Ni$_3$Sb (I4/mmm) by vdW-DF3-opt2 => volume 12.7 Å³/atom; vs measured: Ni3Sb (Pmmn): volume = 13.02 Å³/atom (diffraction)
stannite Cu₂HgSnTe₄, ε_biax = +1.5% in the (001) plane by PET-MAD-S 1.6 (machine-learned potential) => volume 30.7 Å³/atom